Pb2(SO4)F2 (C2/c): calculated and measured properties

Volume: experiment: 14.53 Å³/atom (diffraction) | calculated: DFT-PBE 15.18 Å³/atom; r2SCAN+rVV10 14.24 Å³/atom; MACE-MPA-0 (machine-learned potential) 15.23 Å³/atom; DFT-HSE06 14.8 Å³/atom; DFT-r2SCAN 14.5 Å³/atom; DFT-PBEsol 14.37 Å³/atom
Density: experiment: 6.96 g/cm³ (grandreefite, single crystal, calculated from X-ray cell) | calculated: DFT-PBE 6.67 g/cm³; r2SCAN+rVV10 7.11 g/cm³; DFT-r2SCAN 6.98 g/cm³; DFT-HSE06 6.838 g/cm³